DFT results

When tetragonal CuNi$_3$ (I4/mmm) (at 6 GPa) is calculated with revPBE, the net moment is 0.39 μB per atom.

When β-Li$_3$Sb is calculated with GGA-PBE (remark: without LO-TO splitting), the top optical phonon is 333 cm⁻¹.

We ran HSE06@PBE on a two-dimensional crystal of AlBSb$_2$ and found that its computed band gap is 1.32 eV.

When rhombohedral Mn$_2$Se$_3$ (R$\bar{3}$) is calculated with PET-OMat-S (machine-learned potential), the energy of formation is -0.44 eV per atom.

We ran r2SCAN+D3(BJ) on a two-dimensional crystal of Sb$_2$SSeI$_2$ (-1.5% biaxial strain in its plane) and found that its electron affinity is 4.30 eV.

In the lab, AuCu3 (Pm-3m) shows a formation enthalpy of -29 kJ/mol (320 K). When L12 AuCu3 (Pm-3m) is calculated with GGA-PBEsol, the energy of formation is -0.05 eV per atom.

We ran LDA on tetragonal TlGaSeTe (P4mm) (at 4 GPa) and found that its density of states within about 0.2 eV of the Fermi level is 0.413 states/eV per atom and its mean Fermi velocity is 7.897 10⁵ m/s.

We ran GGA-PBEsol on YAl2BO6 (R32) (on the lattice of LaAl2BO6) and found that its computed smallest direct gap is 3.470 eV.

We ran LDA on trigonal VSnPtSe$_6$ (P3m1) (+1.5% uniaxial strain along [11-20], other dimensions held) and found that its density of states within about 0.2 eV of the Fermi level is 0.395 states/eV per atom, its spin polarisation near the Fermi level is 72.47 % and its largest spin moment on one atom is 1.568 μB.

We ran PET-OMAD-S+D3(BJ) (machine-learned potential) on trigonal Hg$_6$SeS$_2$Te$_3$ (P31m) and found that its volume is 29.4 Å³ per atom.

We ran PBE0@PBE on a two-dimensional crystal of PbSnO$_2$ (+1.6% biaxial strain in its plane) and found that its computed band gap is 3.90 eV.

When monoclinic ordered Ta$_{0.5}$Nb$_{0.5}$VO$_5$ (Pm) (-1.2% biaxial strain in the (100) plane) is calculated with r²SCAN, the lattice constant a is 4.024 Å, the lattice constant b is 3.669 Å, the lattice constant c is 12.20 Å, the density is 4.940 g/cm³, the mean distance to the nearest neighbour is 1.758 Å and the longest distance from V to its first shell of neighbours is 2.037 Å.

We ran HSE06@PBE on NaLi5P2 (P3m1) (+2% biaxial strain in the (0001) plane, other dimensions held) and found that its computed band gap is 1.65 eV.

Measurements on LiNbO3 (R-3) at ambient pressure find a highest zone-centre phonon of 738 cm⁻¹ (powder, Raman scattering). We ran SevenNet-0+D3(BJ) (machine-learned potential) on rhombohedral LiNbO$_3$ (R3c) (at 3 GPa) (remark: without LO-TO splitting) and found that its top optical phonon is 858 cm⁻¹.

When tetragonal ordered KTa$_{0.5}$Nb$_{0.5}$O$_3$ (P4/mmm) is calculated with r²SCAN, the volume is 12.8 Å³ per atom.

We ran PET-OMat-S+D3(BJ) (machine-learned potential) on TaVSe5 (Pm) (+2% biaxial strain in the (001) plane) and found that its energy relative to the unstrained cell is 2.106 meV/atom and its mean in-plane stress, positive in tension is 0.598 GPa.

When trigonal GaScBN$_3$ (P3m1) (on the lattice of GaAlBN3) is calculated with PBE0, the computed band gap is 4.42 eV.

We ran r²SCAN on a two-dimensional crystal of MoReSe$_4$ and found that its density of states within about 0.2 eV of the Fermi level is 0.452 states/eV per atom.

When rhombohedral Ga$_2$CS (R3m) is calculated with PET-MAD-S 1.6 (machine-learned potential), the volume is 16.0 Å³ per atom.

When orthorhombic ordered Ba$_{0.5}$Sr$_{0.5}$Zr$_{0.5}$Ti$_{0.5}$O$_3$ (Pmmm) (-2.4% uniaxial strain along [010]) is calculated with GGA-PBE, the longest distance from Sr to its first shell of neighbours is 2.908 Å and the mean transverse strain is 0.615 %.

We ran GGA-PBE on Zr2GeSiO8 (Imm2) and found that its energy of formation is -2.63 eV per atom.

When tetragonal Mn$_3$Al (I4/mmm) is calculated with revPBE, the energy of formation is -0.20 eV per atom.

When wurtzite ZnSe (P6$_3$mc) (-1% biaxial strain in the (0001) plane) is calculated with Stillinger-Weber (force field), the energy relative to the unstrained cell is 1.561 meV/atom and the mean in-plane stress, positive in tension is -1.102 GPa.

We ran rev-vdW-DF2 on monoclinic ordered Sn$_{0.25}$Ge$_{0.75}$Se$_{0.75}$Te$_{0.25}$ (Pm) (-4.5% biaxial strain in the (001) plane) and found that its mean in-plane stress, positive in tension is -2.635 GPa.